Computed values

Task: estimate the PBE result for layered perovskite Sr2Nb2O7 (Cmc21, #36).
Answer: volume 14.3 Å³ per atom
Measurements on Sr2Nb2O7 (Cmc21) find a volume of 13.58 Å³/atom (diffraction).

Task: estimate the HSE06 result for gillespite I (BaFeSi4O10).
Answer: calculated least direct gap 4.37 eV

Task: estimate the rev-vdW-DF2 result for B20 FeGe (P213).
Answer: lattice constant a 4.635 Å
Experiment gives it a = 4.7 Å (cubic B20).

Task: estimate the PBEsol result for L12 ZrRh3 (Pm-3m).
Answer: volume 14.9 Å³ per atom
Experiment gives it a volume of 14.68 Å³/atom (diffraction).

Task: estimate the BLYP result for layered perovskite Sr2RuO4 (I4/mmm).
Answer: elastic constant C33 204 GPa, elastic constant C44 60.2 GPa and elastic constant C66 51.9 GPa
When it is measured, the C33 is 257.2 GPa (tetragonal layered perovskite, single crystal, 4 K, resonant ultrasound spectroscopy), the C44 is 65.7 GPa (300 K, resonant ultrasound spectroscopy) and the C66 is 65.5 GPa (tetragonal layered perovskite, single crystal, 4 K, resonant ultrasound spectroscopy).

Q: What does HSE06+D3 give for sphalerite (ZnS)?
A: The Debye temperature is 358 K.
Experiment gives it a Debye temperature of 339 K (zincblende, calorimetric, low-temperature limit).

Task: estimate the MS2 result for monoclinic CoP2 (P21/c, #14).
Answer: calculated band gap 0.49 eV
When CoP2 (P21/c) is measured, the band gap is 0.34 eV (powder, temperature dependence of resistivity).

Task: estimate the optB86b-vdW result for InTe (Fm-3m).
Answer: volume 30.2 Å³ per atom
In experiments on it, the volume is 29.22 Å³/atom (diffraction).

Q: What does vdW-DF3-opt2 give for SrZrO3 (Pnma)?
A: The volume is 13.8 Å³ per atom.
When it is measured, the volume is 13.79 Å³/atom (diffraction).

Task: estimate the rev-vdW-DF2 result for tetragonal TlAgTe2 (I-4m2, #119).
Answer: volume 29.3 Å³ per atom
As measured, TlAgTe2 (I-4m2) has a volume of 29.23 Å³/atom (diffraction).

Q: What does BEEF-vdW give for hexagonal close-packed Re?
A: The volume is 15.0 Å³ per atom.
As measured, it has a volume of 14.71 Å³/atom (diffraction).

Q: What does rVV10 give for tetragonal Cs2Hg6S7 (P42nm, #102)?
A: The lattice constant a is 14.246 Å and the lattice constant c is 4.235 Å.
In the lab, it shows a = 13.958, c = 4.159 Å (tetragonal).